First-principles data

r2SCAN run on NiSe (P63/m, hexagonal) finished: volume = 21.2 Å³/atom; vs measured: NiSe (P63/mmc): volume 15.51 Å³/atom (diffraction)
rev-vdW-DF2 run on Hf2Te3SCl4 (Cm) finished: volume = 26.6 Å³/atom